We ran GGA-PBEsol on ordered AlP0.5Sb0.5 (P3m1, no. 156) (+3% uniaxial strain along [11-20]) and found that its volume is 24.9 Å³ per atom.
We ran GGA-PBEsol on BaCa2S3 (Immm, no. 71) and found that its volume is 25.6 Å³ per atom.
When NaAlPb2O6 (R3) is calculated with r²SCAN, the volume is 12.2 Å³ per atom.
When hexagonal-diamond Ge (P63/mmc) (-1.2% biaxial strain in the (11-20) plane) is calculated with GGA-PBEsol, the volume is 22.6 Å³ per atom. As measured, unstrained Ge (Fd-3m) has a volume of 22.63 Å³/atom (diffraction).
When SrNbNO2 (Ima2, no. 46) is calculated with HSE, the volume is 13.4 Å³ per atom.
When ZrHfNb2N4 (P3m1, no. 156) is calculated with rVV10, the volume is 11.7 Å³ per atom.
When Ba2CaSb2 (P-3m1, no. 164) is calculated with LDA, the volume is 38.1 Å³ per atom.
When MgHfPd2 (Fm-3m, no. 225) is calculated with GGA-PBEsol, the volume is 16.7 Å³ per atom.
When La4O2Te3S (Cm, no. 8) is calculated with GGA-PBEsol, the volume is 25.9 Å³ per atom.
We ran GGA-PBEsol on Si3CO8 (C2, no. 5) and found that its volume is 11.8 Å³ per atom.
When ordered Al0.75Ga0.25Te (Pm-3m, no. 221) is calculated with r²SCAN, the volume is 24.9 Å³ per atom.
We ran HISS on ScTiIn (Cmcm, no. 63) and found that its volume is 21.4 Å³ per atom.
When Zn2Y2Cu2As3P (Cm) is calculated with PET-MAD-S 1.6 (machine-learned potential), the volume is 19.0 Å³ per atom.
When BaSrTiTe4 (P21/m, no. 11) is calculated with r²SCAN, the volume is 37.6 Å³ per atom.
We ran PET-OMAD-S (machine-learned potential) on Pb4SnSe5 (R-3m, no. 166) and found that its volume is 28.0 Å³ per atom.
When Zr2AlC (R-3m, no. 166) is calculated with PET-MAD-S 1.6 (machine-learned potential), the volume is 17.3 Å³ per atom.
We ran r²SCAN on InGa5As6 (P31m) (-1.5% uniaxial strain along [11-20]) and found that its volume is 23.4 Å³ per atom.
When RuPt (Pm-3m, no. 221) is calculated with r²SCAN, the volume is 14.8 Å³ per atom.
We ran HSE on La3Y3InGa2Ge3 (C2, no. 5) (-3% biaxial strain in the (001) plane) and found that its volume is 25.1 Å³ per atom.
We ran r2SCAN+D3(BJ) on AgCuCdSiSe4 (I-4, no. 82) (+2.4% uniaxial strain along [110]) and found that its volume is 23.7 Å³ per atom.
We ran GGA-PBEsol on ordered Mg0.4Zn0.6O (I-4m2, no. 119) (at 3 GPa) and found that its volume is 11.6 Å³ per atom.
When RuRhPtAl3 (Amm2, no. 38) (-1.5% biaxial strain in the (001) plane) is calculated with r²SCAN, the volume is 13.2 Å³ per atom.
We ran HSE on CdIn2Se2Te2 (C2, no. 5) and found that its volume is 33.1 Å³ per atom.
When ScAlO3 (Pm-3m, no. 221) is calculated with r²SCAN, the volume is 9.4 Å³ per atom. As measured, ScAlO3 (Pnma) has a volume of 9.30 Å³/atom (293 K, diffraction).
When In5GaAs2Sb4 (C2, no. 5) (+4.5% biaxial strain in the (001) plane) is calculated with HISS, the volume is 32.7 Å³ per atom.
When B5N4Sb (I-4m2) is calculated with r²SCAN, the volume is 8.2 Å³ per atom.
We ran r2SCAN-L on V3CrMo (Cmcm, no. 63) and found that its volume is 13.4 Å³ per atom.
When CaMo2O4 (I41/amd, no. 141) (+1.2% uniaxial strain along [100]) is calculated with GGA-PBEsol, the volume is 11.4 Å³ per atom.
We ran rVV10 on bismuthinite (Bi2S3) and found that its volume is 26.0 Å³ per atom. When it is measured, the volume is 25.36 Å³/atom (diffraction).
We ran MACE-MPA-0 (machine-learned potential) on HfRuCuSi2 (I-4m2) (+1.5% biaxial strain in the (001) plane) and found that its volume is 15.0 Å³ per atom.
When CsTlO2 (R-3m, no. 166) (-1.5% biaxial strain in the (0001) plane) is calculated with SevenNet-0 (machine-learned potential), the volume is 18.7 Å³ per atom.
We ran r²SCAN on AuCuHgSnS4 (I-4, no. 82) and found that its volume is 22.7 Å³ per atom.